Calculated properties

Compound	Case	Functional	one-third of the trace of the electron mobility tensor at 300 K [cm²/(V s)]	Electron mobility μn (avg. in strained plane, T = 300 K) [cm²/(V s)]	Electron mobility perpendicular to the strained plane at 300 K [cm²/(V s)]	μp at 300 K (isotropic average) [cm²/(V s)]	Hole mobility at 300 K averaged over directions in the strained plane [cm²/(V s)]	Hole mobility perpendicular to the strained plane at 300 K [cm²/(V s)]	experimental value
CdTe (cadmium telluride)	(001) biaxial strain, ε = +2%	PBEsol on HSE06 bands + spin-orbit coupling	1291	1285	1303	139.0	115.4	186.3	unstrained CdTe (F-43m): electron mobility 1050 cm²/(V s) (295 K), hole mobility 100 cm²/(V s) (maximum value)